With hybrid DFT (HSE06), we obtain for Zr2CO (R-3m) a formation energy of -1.9 eV per atom. Calculations on NbS2 (niobium disulphide) (R-3m, #166) (-0.5% equibiaxial strain in (0001)) with GFN1-xTB (tight binding) (remark: without LO-TO splitting) yield a highest zone-center phonon frequency of 360 cm⁻¹. Experimentally, unstrained NbS2 (3-layer polytype, R3m) has a highest zone-centre phonon of 450 cm⁻¹ (Raman spectroscopy). With PET-MAD-S 1.6 (machine-learned potential), we obtain for Ta3Mo5 (P4/mmm, #123) a bulk modulus of 186 GPa. Calculations on Cu3TaSeS2Te (Cm, #8) with r2SCAN+D3(BJ) (remark: doubtful: it includes the strain energy of another functional's geometry) yield an energy of mixing from Cu3TaS3Te and Cu3TaSe3Te in the R3m structure of -0.213 meV/atom. Calculations on HgSnCl6 (R-3) with hybrid DFT (HSE06) yield a calculated smallest direct gap of 2.683 eV. Calculations on SrPtSO6 (P312, #149) with BEEF-vdW (remark: doubtful) yield a mean electron effective mass of 3.05 electron masses. Calculations on PSF3 (thiophosphoryl trifluoride) (Pmn21, #31) (under 0.5 GPa) with DD-PBE0 yield a calculated smallest direct gap of 8.795 eV. With DFT (r2SCAN), we obtain for Mg2CdZn3Se6 (P3m1) (on the lattice of Mg2CdZn3S6) a calculated band gap of 2.3 eV.